DFT results

ordered NaTa0.5Nb0.5O3 in P4/mmm, -4.5% strain along the [100] axis, no transverse cell relaxation by GGA-PBEsol (remark: doubtful) -> effective mass of electrons 0.38 m0
Si2CO6 in C2, uniaxially strained by +2% along [010] by HSE06@PBE -> calculated lowest direct band-gap energy E_dir 8.125 eV
RbSbRu2O6 in P4/mmm by SevenNet-l3i5 (machine-learned potential) -> lowest optical-branch frequency at the BZ center (negative for an imaginary mode) -183.2 cm^-1
Zn2AsBr in P3m1 by HSE -> calculated E_gap 0.00 eV
FeVO4 in Cmmm by GGA-PBE (remark: not the ground state) -> D(E) averaged from about 0.2 eV below to about 0.2 eV above E_F 0.611 states/eV per atom, DOS spin polarization near E_F -48.08 %, maximum atom-resolved spin moment 2.822 Bohr magnetons; vs measured: FeVO4 (P-1): ordered moment 4.51 μB (for Fe, the largest of three sites, along the ellipse's major axis, at 2 K, by neutron diffraction)
ordered MoSe0.5Te1.5 in P3m1, uniaxially strained by +0.5% along [11-20] by DFT-LDA -> strain energy per atom 0.249 meV atom⁻¹, σ (uniaxial, tension positive) 0.678 GPa
LN-type SnZnO3 by GGA-PBE -> effective mass of electrons 0.20 m0
CoMo in Pm-3m by GGA-PBEsol (remark: not the ground state) -> D(E) averaged from about 0.2 eV below to about 0.2 eV above E_F 1.797 states/eV per atom, mean Fermi velocity ⟨v_F⟩ 2.892 10⁵ m/s, DOS spin polarization near E_F -32.85 %, C12 300.0 GPa, C44 109.0 GPa, maximum atom-resolved spin moment 1.388 Bohr magnetons
NbZr in P21/m by GGA-PBE -> D(E) averaged from about 0.2 eV below to about 0.2 eV above E_F 1.502 states/eV per atom, mean Fermi velocity ⟨v_F⟩ 2.966 10⁵ m/s
ordered Ge0.2Si0.8C in I-4m2, constrained to the PbSi4C5 lattice by r2SCAN0 -> calculated lowest direct band-gap energy E_dir 3.437 eV
Ni3Mn in Pm-3m, (110) plane strained biaxially by +1.6% by LAK -> magnetization M 1.38 μB/atom; vs measured: unstrained Ni3Mn (Cu3Au type, Pm-3m): saturation moment per atom 1.1 μB (0 K, ordered state)
ordered SrZr0.5Ti0.5O3 in Pmm2 by PBEsol+U -> average volume per atom 13.2 Å3/atom
tetragonal BiOI, (001) plane strained biaxially by +1.6% by HSE06@PBE -> calculated E_gap 2.19 eV; vs measured: unstrained BiOI (matlockite, P4/nmm): band gap 1.74 eV (indirect)
6H-ZnS, uniaxially strained by -4.5% along [0001] by DFT-LDA -> average volume per atom 18.1 Å3/atom; vs measured: unstrained ZnS (10-layer polytype, P63mc): volume 19.76 Å³/atom (diffraction)
In2PSb in Pmm2 by PET-OMAD-S (machine-learned potential) -> ΔE_f -0.10 eV per atom
ordered Mg0.5Hg0.5S in R3m by GGA-PBEsol -> calculated lowest direct band-gap energy E_dir 0.657 eV
CuCoMn2Sb2 in P-4m2, (100) biaxial strain, ε_∥ = +3%, ε_⊥ = 0 by GGA-PBEsol -> mean nearest-neighbour distance 2.552 Å, smallest first-neighbour distance of cobalt 2.518 Å, distance from Co to its farthest first-shell neighbor 2.560 Å
gamma-CuTi, (100) plane strained biaxially by +0.5% by PET-OMat-S (machine-learned potential) -> strain energy per atom 0.379 meV atom⁻¹, direction-averaged in-plane stress σ_ip (positive for tension) 0.761 GPa
Ge3N4 in P31c, +3.6% uniaxial strain along [0001], other dimensions held by HSE06@PBE -> calculated E_gap 3.40 eV
ordered Ta0.5Nb0.5VO5 in P4, +2.4% strain along the [001] axis, no transverse cell relaxation by SevenNet-0 (machine-learned potential) -> strain energy per atom 2.457 meV atom⁻¹, σ (uniaxial, tension positive) 2.171 GPa
Ba2LaAg3O7 in Pmmm, on the lattice of Ba2LaCu3O7 by GGA-PBE (remark: doubtful) -> D(E) averaged from about 0.4 eV below to about 0.4 eV above E_F 0.139 states/eV per atom
Si3Ge2Sn in P3m1 by GGA-PBE -> average volume per atom 24.0 Å3/atom
ordered EuIn0.5Al1.5 in R-3m by WC -> calculated E_gap 0.00 eV
WNb2Ti3N6 in Cmmm by revTPSS (remark: doubtful: it includes the strain energy of another functional's geometry) -> ΔE_f -1.16 eV per atom
BiCsF6 in R-3, (0001) biaxial strain, ε_∥ = +1%, ε_⊥ = 0 by PET-OMat-S (machine-learned potential) -> strain energy per atom 0.288 meV atom⁻¹, direction-averaged in-plane stress σ_ip (positive for tension) 0.199 GPa
SrK2GeI6 in P4/mmm, under an applied pressure of 1.5 GPa by HSEsol -> calculated E_gap 1.70 eV
vacancy-ordered double perovskite Rb2TeCl6 in Fm-3m, -1.2% biaxial strain in the (001) plane by DFT-LDA -> strain energy per atom 1.419 meV atom⁻¹, direction-averaged in-plane stress σ_ip (positive for tension) -0.451 GPa
Mn2Cs3O4 in Fddd by PBE+U -> ΔE_f -1.62 eV per atom
La2GeSiO7 in Cm by GGA-PBEsol -> static k value 12.6
Nb3Ge in Pm-3m by GGA-PBE -> ΔE_f -0.19 eV per atom
TaScSn2O6 in P4/mmm by GGA-PBE (remark: doubtful) -> reciprocal of the direction-averaged inverse hole effective mass 0.415 m0
ordered NbS0.5Se1.5 in P-6m2, (0001) plane strained biaxially by +1.5% by DFT-LDA (remark: doubtful) -> D(E) averaged from about 0.4 eV below to about 0.4 eV above E_F 0.720 states/eV per atom